Computed values

Formula	Space group	expt.	Functional	Bulk modulus B0 [GPa]
LaCuAu2Si	I4mm	-	r²SCAN	111
Na2CdGe	P63/mmc	-	r²SCAN	30
WReC	P63/mmc	-	r²SCAN	367
Mo2CrB2H	P4/mbm	-	r²SCAN	279
ScNiSi	P-62m	-	r²SCAN	141
LaYIr3Si	R-3m	-	r²SCAN	175
HfBeB	P63/mmc	-	r²SCAN	188
TiPtGa	P63/mmc	-	GGA-PBE	162
Ba2GdRuO6	Fm-3m	-	r²SCAN	147
LuIr7	Fm-3m	-	GGA-PBE	285
La2O2(CN2)	P-3m1	-	r²SCAN	105
thenardite-type Cd2SiO4	-	bulk modulus 119.2 GPa (single crystal, 298 K, single-crystal X-ray diffraction in a diamond-anvil cell to 9.51 GPa)	r2SCAN+rVV10	135